Computed values

According to DFT-r2SCAN, the (001) surface of Ba3HfTa4O15 (Pc) has a specific surface energy of 1.11 J m⁻².
At the DFT-r2SCAN level, orthorhombic Cr₂Rh₃ (No. 63) shows a magnetic moment per atom of 0.00 μ_B/atom.
At the r²SCAN+rVV10 level, tetragonal Ba₈P₅H (No. 82) shows a volume of 32.5 Å3/atom.
At the optB86b-vdW level, TiTe3 (P21/m) shows an energy of exfoliation of 28.8 meV/Å², an IP of the freestanding monolayer of 4.90 eV, an areal magnetization of an isolated monolayer of 0 μB per nm², a calculated bandgap difference ΔE_g (isolated layer minus bulk crystal) of 0.00 eV and a vacuum level difference across the freestanding monolayer of 0.00 eV.
At the DFT-r2SCAN level, the (101̄2) face of hexagonal Y₂Co₇B₃ (No. 191) shows a specific surface energy of 2.27 J m⁻².
At the PBEsol+DMFT at 600 K, paramagnetic level, cubic Ca₆NbO₈ (No. 225) shows a DMFT instantaneous local magnetic moment of 1.476 μB, a long-lived local magnetic moment (DMFT) of 0.87 μB and a band gap of the paramagnetic state from DMFT of 0.5 eV.
At the spin-polarised G0W0 from HSE06 (with r²SCAN+U's spin-orbit coupling added) level, tetragonal ZrMoO₄ (No. 141) shows a CBM spin splitting (G0W0+SOC, HSE06 starting point) of 0.28 eV, a HSE06+G0W0 band gap with spin-orbit coupling of 3.19 eV and an offset of the lowest unoccupied d level above the conduction band edge from HSE06-based G₀W₀ including spin-orbit coupling of 0.00 eV.
According to DFT-r2SCAN, the (10-13) surface of Cr5Ga (P-3m1) has a specific surface energy of 2.38 J m⁻².
According to DFT-r2SCAN, trigonal LaIr₂O₆ (No. 162) has a volume of 13.6 Å3/atom.
According to r²SCAN+rVV10, In4Sn3O12 (P-1) has a volume of 12.1 Å3/atom.
At the r²SCAN+U level, SrPbTi2O6 (Amm2) shows a bulk modulus B of 111 GPa.
At the the RPA on the bulk modulus (on r²SCAN's orbitals) level, ZnGa2S4 (P-42m) shows a random phase approximation (RPA) bulk modulus B of 59 GPa.
At the DFT-HSE06 level, alpha-cadmium diphosphide shows a calculated smallest direct gap of 2.43 eV and a calculated band gap with SOC of 2.11 eV. Measurements on CdP2 (P43212) find a band gap of 2.06 eV (single crystal, 300 K). Measurements on CdP2 (phase not stated) find a band gap of 1.93 eV (approximate).
At the DFT-r2SCAN level, trigonal Mg₂Al₂Se₄S (No. 164) shows a magnetic moment per atom of 0.00 μ_B/atom.
At the DFT-r2SCAN level, tetragonal CaSnN₂ (No. 115) (no spin) shows an E_f of -0.45 eV/atom.
At the mBJ level, CaAl2Si2-type BaCd₂As₂ shows a calculated E_g (mBJ) of 1.09 eV. Experimentally, it has a band gap of 0.73 eV (powder, photoluminescence).
According to DFT-r2SCAN, Heusler Co2MnSb (Fm-3m) has a mass density of 9.18 g cm⁻³, an energy above the convex hull of competing phases of -9 meV/atom, a cohesive energy E_c of 3.97 eV/atom and a density of states at the Fermi level of 0.20 per eV per atom.
According to DFT-r2SCAN, orthorhombic Ta₂MnAl₃ (No. 63) has a magnetic moment per atom of 0.00 μ_B/atom.
At the DFT-r2SCAN level, tetragonal Mn₂AlGe (No. 107) shows a magnetic moment per atom of 0.08 μ_B/atom.
According to DFT-r2SCAN, orthorhombic Ba₂Rh₃Sn₅ (No. 72) has a magnetic moment per atom of 0.00 μ_B/atom.
According to DFT-r2SCAN, the (100) face of tetragonal LiGeBO₄ (No. 82) has an E_vac − E_VBM of 7.70 eV.
According to AFQMC on cohesion (against r²SCAN), Mg3SbN (Pm-3m) has an AFQMC correction to the cohesive energy of 0.03 eV/atom.
At the DFT-r2SCAN level, the (110) surface of Fe5Ni2 (I4/mmm) shows a specific surface energy of 2.36 J m⁻².
At the r²SCAN+DMFT at 600 K with a fixed double counting, paramagnetic level, monoclinic Fe₃CoGa (No. 8) shows a band gap of the paramagnetic state from DMFT of 0.0 eV, a largest DMFT instantaneous local moment m_inst along the spin quantisation axis of 2.59 μB and a long-lived local magnetic moment (DMFT) of 2.28 μB.
At the DFT-r2SCAN level, rhombohedral Zr₂Be₁₇ (No. 166) shows a mass density of 3.12 g cm⁻³, an energy above the convex hull of competing phases of -26 meV/atom, a cohesive energy E_c of 4.25 eV/atom and a density of states at the Fermi level of 0.16 per eV per atom. In the lab, it shows a density of 3.081 g/cm³ (X-ray density).
According to DFT-r2SCAN, the (211) face of tetragonal FeCo₈ (No. 139) has a specific surface energy of 2.74 J m⁻².
At the DFT-r2SCAN level, monoclinic Ca₂NiIrO₆ (No. 14) shows a mass density of 6.31 g cm⁻³, an energy above the convex hull of competing phases of -7 meV/atom and a cohesive energy E_c of 5.25 eV/atom.
According to PBEsol+DMFT at 600 K with a fixed double counting, paramagnetic, tetragonal Ni₄Cd (No. 87) has a band gap of the paramagnetic state from DMFT of 0.0 eV, a DMFT mass enhancement 1/Z of 2.03, a DMFT-calculated electronic heat capacity coefficient per f.u. of 54.4 mJ/(mol K²), a largest DMFT instantaneous local moment m_inst along the spin quantisation axis of 1.00 μB and a maximum persistent local magnetic moment along one axis in the paramagnetic state (DMFT) of 0.25 μB.
At the DFT-r2SCAN level, tetragonal Cu₂MgO₂ (No. 141) shows an E_f of -1.25 eV/atom.
According to DFT-r2SCAN, tetragonal DyTi₂Ir₂ (No. 139) has a mass density of 11.17 g cm⁻³, an energy above the convex hull of competing phases of -25 meV/atom and a density of states at the Fermi level of 0.93 per eV per atom.
At the DFT-HSE06 level, alpha-lithium oxide shows a calculated bandgap of 6.66 eV. Experimentally, it has a band gap of 8.0 eV (single crystal).
At the DFT-r2SCAN level, cubic LiBe₄Al (No. 216) shows a shear modulus μ of 107 GPa and an elastic modulus of 235 GPa.